Calculated properties

When HfSnSe₂Te₂ (space group P3m1) is calculated with r²SCAN+D3(BJ), the cell volume per atom is 28.7 A^3/atom.
We ran AM05 on CsVSe₂ (space group C2/c) (ferromagnetically ordered) and found that its calculated bandgap energy is 0.00 eV.
When Ge2ZrSnO6 (space group Pm) is calculated with r2SCAN, the cell volume per atom is 14.0 A^3/atom.
We ran HSE06 on rhombohedral potassium niobium oxide (space group R3m) ((112̄0) in-plane biaxial strain of -3%) and found that its cell volume per atom is 12.5 A^3/atom. When unstrained KNbO3 (P4mm) is measured, the volume is 12.98 Å³/atom (diffraction).